DFT results

We ran DFT-PBEsol on TiSn₂SiO₈ (P3m1) and found that its volume is 24.3 Å^3/atom.
When Hf₈C₃N₃ (Cm) (Cm order with 67% unlike pairs) is calculated with DFT-PBEsol, the volume is 13.4 Å^3/atom.
When Mg₂VFe₃O₈ (C2/m) is calculated with PBE+U, the volume is 11.1 Å^3/atom.
When Ni3Zn3Sn2 (Pmm2) (+1% uniaxial strain along [001]) is calculated with DFT-PBE, the volume is 15.2 Å^3/atom.
We ran DFT-PBEsol on PbTi2SiO8 (P3m1) (at 4 GPa) and found that its volume is 23.3 Å^3/atom.
We ran MACE-MPA-0 (machine-learned potential) on W₃Re (Immm) and found that its volume is 15.7 Å^3/atom.
When CrMoN₂ (P3̄m1) is calculated with DFT-PBE, the volume is 9.1 Å^3/atom.
When HfSiO4 (P21) is calculated with DFT-PBEsol, the volume is 23.0 Å^3/atom. In experiments on HfSiO4 (I41/amd), the volume is 10.73 Å³/atom (diffraction).
When Mg₄GeSiO₈ (F4̄3m) is calculated with DFT-PBEsol, the volume is 9.7 Å^3/atom.
When Ge4Si3C (Pm) is calculated with GFN1-xTB (tight binding) (remark: doubtful: it relaxed to a cell whose proportions differ from the given one's by over 8%), the volume is 20.5 Å^3/atom.
When VNbN2 (P3m1) is calculated with MACE-MPA-0 (machine-learned potential) (remark: doubtful: it relaxed to a cell whose proportions differ from the given one's by over 8%), the volume is 11.9 Å^3/atom.
We ran MACE-MPA-0 (machine-learned potential) on YBi₂O₄Cl (P4/mmm) and found that its volume is 17.4 Å^3/atom. Experiment gives it a volume of 16.46 Å³/atom (diffraction).